Calculated properties

Cd₂Zn₃S₂Se₃ (space group R3m, no. 160) by r2SCAN50 => cell volume per atom 23.5 A^3/atom
Hf₂Mn₃Ir (space group R3̄m, no. 166), biaxial ε_∥ = -3%, (112̄0) plane by WC (remark: not the ground state) => density of states within about 0.2 eV of the Fermi energy 0.897 states/eV per atom, DOS spin polarization near E_F 17.87 %, largest local spin magnetic moment μ_spin 1.794 μ_B
NaO3 (space group P21) by HISS (remark: doubtful: it relaxed to a cell whose proportions differ from the given one's by over 8%) => calculated E_gap 0.00 eV
Ta₃Cr₂ (space group I4/mmm, no. 139) by HSEsol => density of states within about 0.2 eV of the Fermi energy 0.888 states/eV per atom
IrPtCu₂ (space group P4mm, no. 99), in the unit cell of IrNiCu₂ by revTPSS => density of states within about 0.2 eV of the Fermi energy 0.815 states/eV per atom, average v_F 3.822 10⁵ m/s
HgTlInSnI₄ (space group Cm, no. 8) by DFT-PBEsol => CBM effective mass 0.26 m₀
K₂CaIBr₃ (space group Cm, no. 8), [010] axis strained by +3%, remaining dimensions unchanged by DFT-PBEsol => strain energy per atom 3.201 meV/atom, uniaxial stress σ (positive in tension) 0.980 GPa
K₂ZrClI₃Br₂ (space group Cm, no. 8) by hybrid DFT (HSE06) (remark: doubtful: this method may have relaxed the cell to another structure than the given one) => calculated E_gap 3.00 eV
ZrSnTe (space group P4/nmm, no. 129) by DFT (r2SCAN) (remark: doubtful: it includes the strain energy of another functional's geometry) => formation enthalpy -0.78 eV/atom
MgCdZn₂ (space group I4/mmm, no. 139) by DFT-PBEsol => ρλ figure of merit for basal-plane transport 8.227 10⁻¹⁶ Ω m², c-axis resistivity–mean free path product 7.284 10⁻¹⁶ Ω m², Poisson's ratio ν_H in the Hill approximation 0.397, longitudinal wave speed c_L in a polycrystal 3.548 km/s, speed of sound (shear waves, polycrystal) 1.468 km/s, θ_D^el 191.1 K
CsTl₂I₃ (space group P3̄m1, no. 164) by DFT (r2SCAN) (remark: without LO-TO splitting) => maximum zone-center phonon frequency (no LO-TO splitting) 81 1/cm
Cs₂K₂ZnP₂ (space group R3̄m, no. 166) by hybrid DFT (HSE06) => cell parameter a 6.056 Å, lattice parameter c 25.94 Å, crystal density 2.850 g/cm3, average nearest-neighbor distance ⟨d_NN⟩ 2.888 Å, average P nearest-neighbor distance 2.217 Å
Mg₃Co₂Cu (space group Cmmm, no. 65) by r2SCAN+rVV10 => cell volume per atom 13.7 A^3/atom
Ir₅CuAl₄ (space group P4/mmm, no. 123) by SCAN => density of states within about 0.2 eV of the Fermi energy 0.258 states/eV per atom
Li2Ga2Se3Te (space group C2), +2% biaxial strain in the (010) plane by DFT (r2SCAN) (remark: without LO-TO splitting) => maximum zone-center phonon frequency (no LO-TO splitting) 328 1/cm
Y₃IrNi₂Al₃ (space group P6̄2m, no. 189) by DFT (r2SCAN) => formation enthalpy -0.71 eV/atom
K₃H₂Cl (space group P3̄m1, no. 164) by SevenNet-0 (machine-learned potential) => lowest zone-centre optic mode frequency (negative when imaginary) 68.67 1/cm
V₆Zn₂C (space group I4/mmm, no. 139) by DFT (r2SCAN) (remark: without LO-TO splitting) => maximum zone-center phonon frequency (no LO-TO splitting) 726 1/cm
RbAu₂SbSe₄ (space group I222, no. 23), pressurized to 1.5 GPa by WC (remark: doubtful: it relaxed to a cell whose proportions differ from the given one's by over 8%) => cell volume per atom 28.0 A^3/atom
delafossite silver indium oxide, [112̄0] axis strained by -3%, remaining dimensions unchanged by mBEEF => calculated E_gap 0.68 eV; vs lab value: unstrained AgInO2 (R-3m): band gap = 2.0 eV
CaPr₂S₃ (space group P3̄m1, no. 164) by PBEsol+SOC => calculated E_gap 0.00 eV
SrCaBr₄ (space group Cmmm, no. 65) by GW (G0W0@r2SCAN) => calculated E_gap 7.36 eV
Cs2AuBr (space group Cmcm) by DFT (r2SCAN) => cell volume per atom 45.0 A^3/atom
SrCuSeF (space group P4/nmm, no. 129), -2% uniaxial deformation along [110] by HLE17 => calculated E_g (direct) 2.262 eV; vs lab value: SrCuSeF (P4/nmm): optical gap = 2.8 eV (at an unstated temperature, by optical transmission, on a film)
wolframite-type scandium orthotantalate by HSE06+BSE => lowest direct exciton binding energy 0.690 eV, lowest bright exciton energy 5.217 eV, 589 nm refractive index with excitonic contributions included 2.277
ScIn2Al (space group P4/mmm) by DFT-PBEsol => lowest zone-centre optic mode frequency (negative when imaginary) 92.60 1/cm, phonon-limited basal-plane resistivity at 300 K 11.52 μΩ cm, phonon-limited resistivity along the c axis at 300 K 13.19 μΩ cm, electron-phonon interaction constant lambda 0.364, electronic mean free path at T = 300 K 11.23 nm
LaTaN₂Te (space group P4mm, no. 99) by PET-OMat-S (machine-learned potential) => cell volume per atom 20.9 A^3/atom
TaCo₂Al (space group Fm3̄m, no. 225), -0.75% uniaxial deformation along [110] by DFT-PBEsol => cell volume per atom 12.7 A^3/atom
MgPb₃S₄ (space group P3m1, no. 156) by DFT (LDA) => formation enthalpy -0.63 eV/atom
Pb4SnTe5 (space group C2/m) by DFT (r2SCAN) => mean phonon thermal conductivity κ_ph at a temperature of 300 K 0.831 W m⁻¹ K⁻¹, average lattice thermal conductivity of the isotopically pure crystal at 300 K 0.832 W m⁻¹ K⁻¹; vs lab value: Pb0.8Sn0.2Te (alloy, Fm-3m): thermal conductivity = 0.92 W/(m K) (295 K, less the electrons' part)
KN3 (space group R-3m) by DFT-PBEsol => calculated E_g (direct) 4.554 eV
CaMg2Cd2 (space group I4/mmm) by hybrid DFT (HSE06) (remark: without LO-TO splitting) => maximum zone-center phonon frequency (no LO-TO splitting) 237 1/cm